Simulation summary

HISS run on (100) LaBS₃ surface (space group P2₁/m), t_film = 15.1 Å finished: computed lowest direct bandgap = 2.989 eV; vs experimental value: bulk LaBS3 (Pna21): band gap 2.9 eV (powder, diffuse reflectance)